Simulation summary

We ran transition-state theory on ωB97M-V//r2SCAN+rVV10 on the reaction O-H* + HfCp(OMe)3 → O-Hf(C5H5)(OMe)2* + MeOH (HfCp(OMe)3 = (cyclopentadienyl)trimethoxohafnium) at a full inhibitor layer of bis(dimethylamino)dimethylsilane (bound by SiMe2(NMe2)2 + H* → SiC4H12N* + C2H7N; 2.1 per nm²), less one molecule per cell, on amorphous SiO2 with 4.1×10¹⁴ OH/cm² (1.45 nm² cell, gas at 10 Pa) (remark: not checked against measurements; one patch of a glass that a learned potential made; the reference layer relaxed to a lower form; the slab has a lower form; with estimated vibrations) and found that its log10 of the site-normalized net reaction rate in s⁻¹ at 150 °C, with competing channels neglected is 3.2, its log10 of the site-normalized net reaction rate in s⁻¹ at 250 °C, with competing channels neglected is 1.6 and its log10 of the site-normalized net reaction rate in s⁻¹ at 350 °C, with competing channels neglected is 0.5.
We ran r2SCAN on the 96 O atoms in amorphous In-Ga-Zn oxide (In:Ga:Zn = 5:1:3) (defect-free, quenched sample 4) (remark: not checked against measurements; a learned potential made the glass) and found that its site-to-site standard deviation of the initial-state oxygen 1s core-level shift is 0.34 eV, its minimum initial-state ΔBE(O 1s) referenced to the average BE is -0.76 eV and its highest O 1s binding energy shift from the atoms' average in the initial-state approximation is 0.92 eV.
We ran r2SCAN+rVV10 on the reaction Ru(chd)(CO)3 → Ru(chd)(CO)2* + CO (Ru(chd)(CO)3 = tricarbonyl(1,3-cyclohexadiene)ruthenium) on TiN(111) + 1 ML O (next-layer N sites) + 1/3 ML H (on O) (0.93 nm² cell) and found that its Bader charge on the reacting O atom in the transition state is -1.23 e, its Bader charge on the reacting Ru atom in the transition state is 0.70 e and its Bader charge on the reacting C atom in the transition state is 1.19 e.
We ran ωB97M(2)//PBE0-D3(BJ) on the gas-phase reaction PH2(tBu) + HF → PH(tBu)F + H2 and found that its ΔrH(298 K) is -12.5 kJ mol⁻¹.
When the ligand transfer F* + HCl → Cl* + HF, which hands Cl to a top Al atom (originally bonded to 3 O and 3 F) on fluorinated α-Al2O3(0001), with 15.3 F per nm² (1.37 nm² cell) is calculated with r2SCAN+rVV10 (remark: not checked against measurements), the reactant adsorption energy before reaction (negative means binding) is -0.14 eV, the energy of reaction between the separated reactants and the separated products is 1.15 eV, the ΔE from separated reactants to adsorbed products, prior to desorption is 1.00 eV and the desorption energy of the gaseous reaction product is 0.15 eV.
When an In atom (neighbours O at 2.00, 2.08, 2.08, 2.09 and 2.64 Å; nearest metal Ga at 3.10 Å; 6.16 Å from the defect) at an O vacancy (charge +1; the missing O was bonded to 3 Ga; nearest metals Ga at 1.7 Å, Ga at 2.7 Å, Ga at 2.7 Å, Ga at 3.2 Å and Ga at 3.3 Å) in amorphous In-Ga mixed oxide with a molar In-to-Ga ratio of 1:5 is calculated with HSE06 on r2SCAN geometries (remark: not checked against measurements; a learned potential made the glass; this method's Ga and In couplings were 30 to 70% too small in two measured radicals; the isotropic part lacks core polarization; this form is never the stable one in HSE06), the Fermi contact term for ¹¹⁵In is 23.6 MHz, the smallest-magnitude principal value of the ¹¹⁵In hyperfine tensor is 23.3 MHz, the ¹¹⁵In hyperfine interaction along the principal axis of second-strongest coupling is 23.6 MHz and the ¹¹⁵In hyperfine interaction along the principal axis of strongest coupling is 23.8 MHz.
When the N_O defect in melt-quenched amorphous InGaZnO4 (quench rate: 3 K/ps) (at an O site originally bonded to Zn at 1.97 Å, In at 2.10 Å, In at 2.27 Å, In at 2.45 Å, Fermi level at the conduction band minimum, against ½N2 and ½O2) is calculated with r2SCAN (remark: a learned potential made the glass; not checked against measurements, and a related check on crystals missed; a single hole may be bound too weakly; one site in one model), the energy of formation for charge state 0 is 4.49 eV.
We ran r2SCAN on a complex of Be substituting for Ga and H at an interstitial site (Be_Ga–H_i) in monoclinic gallia (charge 0, at a 4-fold site of Ga, Cs symmetry, local vibrational mode: the 2nd highest of 3, a bend or wag of H across its bond to O) and found that its ν_harm is 941 cm⁻¹ and its ¹⁸O-labelled mode wavenumber in the harmonic approximation (label replacing one ¹⁶O at 0.97 Å from the H of the defect) is 940 cm⁻¹.
We ran r2SCAN+rVV10//rev-vdW-DF2 on RuCp(CO) adsorbed on Ru(10-11) (remark: the same calculation in rev-vdW-DF2 missed its lab check) and found that its energy of formation from Ru(s), CH4(g), H2O(g) and H2(g) is 5.45 eV.
When Pca21-phase ZrO2 doped with 6.25% Y and 3.12% Ti (cation-site basis) and containing 1.56% compensating O vacancies (O-site basis) (stress-free, one quasi-random Zr29Y2TiO63 cell, uniform polarization reversal with oxygen crossing the cation planes, through Pbcm) is calculated with r2SCAN+rVV10 (remark: not checked against measurements), the energy barrier to polarisation reversal, ΔEb is 122.9 meV per formula unit, the E_reversed − E_initial (dopants fixed in place) is 5.1 meV per formula unit and the half the switched polarization along c is 67.1 μC/cm2.
We ran r2SCAN molecular dynamics on the recoil ejection of N from the surface of uncovered AlN(10-10) substrate (kick 25° from the outward normal at a random open azimuth to the N atom, which has 3 N-Al bonds to the surface and is outermost, 0.93 nm² cell at 0 K) (remark: not checked against measurements) and found that its recoil energy threshold is 10.0 eV and its recoil threshold energy normalised by the frozen-atom removal energy is 1.12.
We ran harmonic transition-state theory on RPBE//rev-vdW-DF2 on the reaction TiCp2* → Ti(Cp)* + (Cp)* on Si-terminated C54-TiSi2(111) (remark: DFT didn't follow the whole path) and found that its lg(k_fwd/s⁻¹) at 200 °C is -0.4, its lg(k_fwd/s⁻¹) at 300 °C is 1.8 and its lg(k_fwd/s⁻¹) at 400 °C is 3.4.
When the reaction Si-C + HCl → Si-Cl + H-C of one molecule with one Si-C bond in organosilicate glass (SiCOH) with CH2 as a quarter of its bridges (modelled as Si32C16O48H32) (at one 1.85 Å bond picked as typical, with the attacked Si bonded to 2 O and 2 C, and the leaving C to 2 H and 2 Si at angles of 110°, 110° and 111° to the bond, with the molecule beside it, before it reacts) is calculated with r2SCAN+rVV10 (remark: the glass is a bond-switching model), the Si–C distance (attacked atom to leaving atom) is 1.85 angstrom, the internuclear distance r between the attacked silicon and the chlorine of the attacking molecule is 4.46 angstrom, the separation of the migrating hydrogen from the molecule-derived chlorine is 1.29 angstrom and the C···H distance (leaving atom to transferred atom) is 3.81 angstrom.
When the bond scission of adsorbed CCHCHO that gives CCHCO* and H* on copper (111) is calculated with r2SCAN+rVV10//rev-vdW-DF2 (remark: not checked against measurements), the reaction energy with each species adsorbed separately is 0.83 eV.
We ran r2SCAN+rVV10 on the reaction WF6 → WF5* + F* at a full inhibitor layer of acetylacetone (enol) (bound by Hacac + NH2* → C5H7O2* + NH3; 3.4 per nm²) on amorphous Si3N4 surface with 4.3 NH2 nm⁻² and 4.3 NH nm⁻² (1.16 nm² cell) (remark: not checked against measurements; from a constrained structure, not a true saddle; its edge-sharing tetrahedra may be unusually reactive; one patch of a glass that a learned potential made; the slab has a lower form) and found that its transition-state energy relative to the separated reactants is 1.05 eV, its activation energy from the adsorbed state is 1.39 eV and its transition-state energy difference between the inhibited and uninhibited surfaces (inhibited − uninhibited, each at its best site) is 1.59 eV.
When glide on (111) with slip vector 1/2[1-10] in cadmium telluride (CdTe) (F-43m, #216) (in the shuffle set, under 2% tensile biaxial strain in the plane) is calculated with HSE06 on r2SCAN geometries (remark: not checked against measurements), the γ_usf with in-plane atomic positions held fixed and relaxation along the plane normal is 541 mJ/m².
Measurements on Ga3Ni5 (Cmmm) find a = 6.72, b = 7.53, c = 3.77 Å (diffraction, on the paper's own axes). When delta-Ga3Ni5 (with the a axis shorter than b) is calculated with r2SCAN, the cell parameter a is 6.6791 angstrom, the cell length b is 7.4411 angstrom and the lattice parameter c is 3.6999 angstrom.
We ran CCSD(T)//PBE0-D3(BJ) on the gas-phase reaction SiI3OCH3 → SiIOCH3 + I2 (remark: not checked against measurements) and found that its heat of reaction, ΔH, at 298 K is 279.0 kJ mol⁻¹.
When an O atom (bonded to 2 In and 2 Ga; to 1 In and 2 Ga without the defect; 2.69 Å from the defect) at interstitial H (charge -1; as H on metal; nearest metals Ga at 1.7 Å, Zn at 1.7 Å, In at 3.0 Å, Ga at 3.0 Å and In at 3.2 Å) in amorphous In-Ga-Zn-O (In:Ga:Zn = 2:2:1) is calculated with HSE06 on r2SCAN geometries (remark: such values missed their lab check; a learned potential made the glass; usually not the lowest form at this charge; includes a lasting rearrangement of the glass), the ¹⁷O QCC (C_Q) is 3.16 MHz.
We ran r2SCAN+rVV10 on bare Mo(110) following nitrogen adsorption, 3.6 × 10¹⁴ cm⁻² N added (0.84 nm² cell) (remark: from a provisional projection) and found that its bond-averaged N-Mo ICOHP for added N atoms with Mo coordination number 3 is -5.10 eV and its average N–Mo ICOBI of added N atoms coordinated to 3 Mo is 0.78.
When the ligand transfer Cl* + Hhfac → hfac* + HCl, which hands hfac to a top Hf atom (originally bonded to 4 O and 3 Cl) on chlorinated m-HfO2(-111) with 9.2 Cl/nm² (1.31 nm² cell) is calculated with rev-vdW-DF2//r2SCAN+rVV10 (remark: r2SCAN+rVV10 missed its lab check on barriers; a lower path may exist; includes the strain of a crowded layer; the saddle may be that of another motion), the activation barrier relative to the adsorbed state is 1.31 eV, the transition-state energy relative to the separated reactants is 0.86 eV and the effective activation energy Ea,eff (largest uphill climb from any state to a later one, desorption included) is 1.31 eV.
When one In atom on free-standing graphene with a divacancy whose 4 rim atoms each carry one H (where it lands) is calculated with r2SCAN+rVV10, the Bader charge on the In atom is 0.62 e and the d_min(In–C) is 2.62 angstrom.
When one impact of a neutral 25 eV He atom on bare W(100) (incident along the normal, on a line that passes 1.41 Å from W at the top and 1.74 Å from W at the top, slab at 0 K, at the moment of the greatest force on the projectile) is calculated with r2SCAN+rVV10 on r2SCAN geometries (remark: not checked against measurements; one trajectory, not a mean), the potential energy U, with U = 0 for the slab at rest and the projectile infinitely far away is 20.11 eV.
When cleavage fracture on (100) planes in zirconium monocarbide (ZrC) (Fm-3m, #225) (cut between atomic planes 2.36 Å apart, with Zr and C outermost on both sides) is calculated with r2SCAN, the cleavage stress σ at an opening of 0.15 Å (unrelaxed) is 16.7 GPa, the cleavage stress σ at an opening of 0.3 Å (unrelaxed) is 24.4 GPa, the cleavage stress σ at an opening of 0.45 Å (unrelaxed) is 26.7 GPa, the cleavage stress σ at an opening of 0.49 Å (unrelaxed) is 26.8 GPa, the cleavage stress σ at an opening of 0.6 Å (unrelaxed) is 26.2 GPa and the cleavage stress σ at an opening of 0.8 Å (unrelaxed) is 23.1 GPa.